Calculated properties

B3LYP gives AlAs$_{2}$Ga$_{3}$P$_{2}$ (R3m) a calculated E$_{g}$ (direct) of 2.292 eV. DFT-r2SCAN gives rock-salt NaCl (Fm-3m) (+2.25% biaxial strain in the (110) plane, other dimensions held) a directionally averaged hole effective mass (harmonic mean) of 1.470 m_e, an energy difference ΔE with respect to the unstrained lattice of 2.141 meV per atom and a mean in-plane normal stress in the tension-positive convention of 1.091 GPa. rVV10 gives Al$_{2}$C$_{6}$Cl$_{10}$N$_{2}$S$_{4}$ (P$\bar{1}$) (under uniaxial strain of +2% in the [001] direction) a calculated E$_{g}$ (direct) of 0.788 eV. MACE-MPA-0 (machine-learned potential) predicts that La2IrRu2Ni (C2/m) has a ΔH$_{f}$ of -0.4 eV atom⁻¹. When unstrained Cu2O2Sr (I41/amd) is measured, the band gap is 3.34 eV (polycrystal, spectroscopic ellipsometry). GW (G0W0@r²SCAN) predicts that Cu$_{2}$O$_{2}$Sr (I4$_{1}$/amd) ((110)-plane biaxial strain: +1.5%) has a calculated E$_{g}$ (direct) of 2.411 eV. DFT-PBEsol gives Ca$_{4}$Ir$_{2}$N$_{4}$PtTi (Fmmm) a density of states within about 0.4 eV of the Fermi energy of 0.454 states/eV per atom. DFT-PBEsol predicts that CrNRu$_{2}$Zn (P4/mmm) (remark: doubtful) has a Voigt–Reuss–Hill shear modulus of 130.7 GPa, a Young's modulus (Voigt–Reuss–Hill average) of 332.6 GPa, a C11 of 483.1 GPa, a C12 of 148.6 GPa, a Hill-averaged Poisson ratio of 0.273 and a polycrystalline longitudinal sound velocity of 6.734 km/s. SCAN0 predicts that HgCd2S2Se (R3m) (on the lattice of HgZn2S2Se) has a calculated energy gap of 2.0 eV. Experimentally, SiC (phase not stated) has a formation enthalpy of -65.3 kJ/mol (298 K). SOGGA gives SiC (Imm2) (remark: doubtful: it includes the strain energy of another functional's geometry) a ΔH$_{f}$ of 0.8 eV atom⁻¹. DFT-HSE06 predicts that B$_{3}$Ni$_{2}$ (P6$_{3}$/mmc) (remark: without LO-TO splitting) has a maximum zone-center phonon frequency (no LO-TO splitting) of 651 cm^-1. MACE-MPA-0 (machine-learned potential) gives AsMgO$_{8}$PSr$_{2}$ (R3m) a lowest ω$_{opt}$(Γ) (< 0 if imaginary) of -87.99 cm^-1. optB86b-vdW gives B$_{3}$Cr$_{5}$ (I4/mcm) ((001)-plane biaxial strain: -0.75%) a density of states within about 0.4 eV of the Fermi energy of 0.819 states/eV per atom.